Calculated properties

DFT-PBEsol run on FeCoNi3 (Cm, No. 8) finished: magnetization M = 1.21 Bohr magnetons per atom
DFT-r2SCAN run on D022 ZrAl3 (I4/mmm) finished: V/N = 17.5 Å^3/atom
PET-OMAD-S (machine-learned potential) run on Zn3WN4 (I-42m) finished: V/N = 12.0 Å^3/atom
PBEsol+SOC run on FeIrNi (I4mm, No. 107) finished: density of states within about 0.2 eV of the Fermi energy = 1.225 states/eV per atom, maximum site-projected spin moment = 2.259 μB, maximum absolute m_orb over all atomic sites = 0.062 μB
DD-r²SCANH+SOC run on MgZnSnO4 (Imma) finished: calculated band gap = 5.26 eV
r²SCAN+D3(BJ) run on aluminium diboride (P6/mmm, No. 191) finished: V/N = 8.3 Å^3/atom
DFT-PBEsol run on MoNiAl (P-6m2, No. 187) finished: elastic tensor component C12 = 178.0 GPa, elastic tensor component C13 = 157.0 GPa, elastic tensor component C33 = 234.1 GPa, elastic tensor component C44 = 68.97 GPa, maximum site-projected spin moment = 0.141 μB, Hill-averaged Poisson ratio = 0.366
DFT-PBEsol run on Cu2ZnPbSe4 (I-4, No. 82), at a pressure of 6 GPa finished: V/N = 21.6 Å^3/atom
DFT-HSE06 run on GaB3N4 (Pm, No. 6) finished: V/N = 7.7 Å^3/atom
DFT-r2SCAN run on MgTiGa2 (P4/mmm, No. 123) finished: E_f = -0.35 eV atom⁻¹
SevenNet-l3i5 (machine-learned potential) run on ScB4N5 (I-4m2, No. 119) finished: E_f = -0.96 eV atom⁻¹
DFT-r2SCAN run on FeAu5 (Cmmm, No. 65), using the PdAu5 cell parameters finished: average nearest-neighbor distance ⟨dNN⟩ = 2.830 Å, ⟨dNN⟩ (Fe site, 12-fold coordination) = 2.863 Å
HSE12s run on CuBO2 (C2/m, No. 12) finished: lowest zone-center optical phonon frequency (negative if imaginary) = 107.7 cm^-1
DFT-r2SCAN run on indium(II) sulfide (Pnnm, No. 58), (001) biaxial strain, ε∥ = +1.6%, ε⊥ = 0 finished: calculated lowest direct band-gap energy E_dir = 2.044 eV [expt.: unstrained InS (orthorhombic, Pnnm): smallest direct gap 2.58 eV (single crystal, 10 K, optical absorption)]
PET-OMAD-S (machine-learned potential) run on CuHg2BS4 (I-4, No. 82) finished: elastic tensor component C44 = 36.32 GPa, Hill-averaged Poisson ratio = 0.354, longitudinal sound speed in the polycrystalline material = 4.148 km/s, isotropic aggregate VS = 1.970 km/s, ΘD (elastic) = 248.6 K
PET-OMAD-S (machine-learned potential) run on Zr2RhZn (Fm-3m, No. 225) finished: lowest zone-center optical phonon frequency (negative if imaginary) = 17.37 cm^-1
rev-vdW-DF2 run on Hf2IClBr4 (Pm) finished: V/N = 30.8 Å^3/atom
PBEsol+DMFT run on CoNi2 (I4/mmm, No. 139), +0.5% (001) biaxial strain finished: maximum PM-phase persistent d-shell moment = 1.115 μB, maximum equal-time d-shell moment = 1.700 μB, ratio of the quasiparticle effective mass to the band mass = 2.503
DFT-HSE06 run on BeO (Fm-3m) finished: calculated lowest direct band-gap energy E_dir = 10.82 eV [expt.: BeO (wurtzite, P63mc): band gap 10.6 eV]
DFT-PBEsol run on Mo (Im-3m), -3% uniaxial strain along [001] finished: resistivity ρ at 300 K = 5.3 μΩ-cm [expt.: unstrained Mo (bcc, Im-3m): resistivity 5.3 μΩ cm (bulk)]
DFT-HSE06 run on Rb2LiBi (Cmcm) finished: V/N = 41.6 Å^3/atom
DFT (LDA) run on LiZrIn6 (P4/mmm) finished: V/N = 21.1 Å^3/atom
r²SCAN+SOC run on HfTaGe (Fmmm, No. 69) finished: V/N = 17.8 Å^3/atom
DFT-PBEsol run on Ti2VMoN2 (Imm2, No. 44) finished: lowest zone-center optical phonon frequency (negative if imaginary) = 157.3 cm^-1